DFT results

Crystal; Space group; Case; Method; Remark; ω_max(Γ) [cm⁻¹]; expt.
ordered Mg0.8Cd0.2Te; R3m, #160; -; PBEsol; without LO-TO splitting; 277; -
SnPtPdSc; F-43m, #216; -; PET-MAD-S 1.6 (machine-learned potential); without LO-TO splitting; 197; -
IrTi3; Fm-3m, #225; -; MACE-MPA-0 (machine-learned potential); without LO-TO splitting; 217; -
cubic MgO2; -; -; r2SCAN; without LO-TO splitting; 910; -
Pt2Hf3SSe9; P3m1, #156; under uniaxial strain of -1% in the [1-100] direction; rVV10; without LO-TO splitting; 287; -
Pb2PtRhTi2; P-6m2, #187; -; HSE06; without LO-TO splitting; 253; -
Zr2As; I4/mmm, #139; at 8 gigapascals; SevenNet-l3i5 (machine-learned potential); without LO-TO splitting; 273; -
Li2TeIBr5; Cm; +1% uniaxial strain along [100]; PET-OMat-S+D3(BJ) (machine-learned potential); without LO-TO splitting; 275; -
BiCu3Mg2; R-3m, #166; -; MACE-MPA-0 (machine-learned potential); without LO-TO splitting; 261; -
SiC; C2/m, #12; under uniaxial strain of -3.6% in the [100] direction; PBEsol; without LO-TO splitting; 1040; unstrained SiC (3-layer polytype, F-43m): highest zone-centre phonon 795 cm⁻¹ (Raman)
HfZr2; P6/mmm; -1.5% biaxial strain in the (0001) plane; AM05; without LO-TO splitting; 177; -
Y6Pd2LiZn3; I4mm; on the lattice of Y6Pd2LiAg3; PBEsol; without LO-TO splitting; 331; -
Au2RhBa; R-3m, #166; -; PBEsol; without LO-TO splitting; 190; -
AcNaSbH; P-6m2, #187; -; r2SCAN; without LO-TO splitting; 848; -
BiSeO; I4/mmm, #139; -; r2SCAN; without LO-TO splitting; 398; -
Ta2Si; I4/mcm, #140; under uniaxial strain of -1.2% in the [100] direction; r2SCAN; without LO-TO splitting; 433; -
Mg2SiO4; P-3m1, #164; under uniaxial strain of +2.4% in the [1-100] direction; PBEsol; without LO-TO splitting; 954; unstrained Mg2SiO4 (spinel, Fd-3m): highest zone-centre phonon 837 cm⁻¹ (powder, micro-Raman)
As2O2Te; I4/mmm, #139; -; PBEsol; without LO-TO splitting; 393; -
B11 AgTi; P4/nmm, #129; +3.6% shear deformation between [100] and [001]; PBEsol; without LO-TO splitting; 304; -
In3BN4; P-43m, #215; -; SevenNet-0 (machine-learned potential); without LO-TO splitting; 599; -
AlB4N4P; R3m, #160; -; PBEsol; without LO-TO splitting; 1120; -
InAsO4; I41/a; -; PBEsol; without LO-TO splitting; 777; -
ordered Zr0.5Ti0.5Te2; P2/m, #10; under uniaxial strain of -1% in the [001] direction; rVV10; without LO-TO splitting; 231; -
AlZn4; C2/m, #12; -; PET-MAD-S 1.6 (machine-learned potential); without LO-TO splitting; 238; -